DFT results

At the MS-B86bl level, VS2 (R3m) (at 0.5 GPa) shows a total magnetic moment per atom of 0.3 μ_B/atom.
According to WC, cubic MgCoIrSn (F-43m) (biaxial ε_∥ = -1.5%, (110) plane) has a total magnetic moment per atom of 0.1 μ_B/atom.
At the r²SCAN level, tetragonal MgMnSTe (P4/mmm) (remark: not the ground state) shows a total magnetic moment per atom of 1.2 μ_B/atom.
At the GGA-PBEsol level, tetragonal Ni5Co2Sn (I4/mmm) (P = 2.5 GPa) shows a total magnetic moment per atom of 0.6 μ_B/atom.
At the LDA (VWN) level, CuCl2 (P21/c) shows a total magnetic moment per atom of 0.0 μ_B/atom.
At the r²SCAN level, cubic CrAu3 (Pm-3m) (biaxial ε_∥ = -1%, (001) plane) shows a total magnetic moment per atom of 1.2 μ_B/atom.
According to HSE, tetragonal Mn2Ga5 (P4/mbm) (biaxial ε_∥ = -3%, (001) plane) has a total magnetic moment per atom of 0.9 μ_B/atom. When unstrained Mn2Ga5 (P4/mbm) is measured, the saturation moment per atom is 0.3871 μB (magnetisation measurement).
At the HSEsol level, rhombohedral InNiF6 (R-3) ((10-10)-layered antiferromagnetic order) shows a total magnetic moment per atom of 0.0 μ_B/atom.
At the PBEsol+SOC level, tetragonal Ag8Fe (I4/mmm) (remark: not the ground state) shows a total magnetic moment per atom of 0.3 μ_B/atom.
At the HSE level, Ni7Cu2 (C2/m) (remark: doubtful: the cell isn't fully relaxed) shows a total magnetic moment per atom of 0.7 μ_B/atom.
According to GGA-PBEsol, tetragonal Ta2Mn4GeSi (P4/mmm) has a total magnetic moment per atom of 0.1 μ_B/atom.
According to PBEsol+SOC, rhombohedral CrNiF6 (R-3) (biaxial ε_∥ = -3%, (0001) plane) has a total magnetic moment per atom of 0.0 μ_B/atom.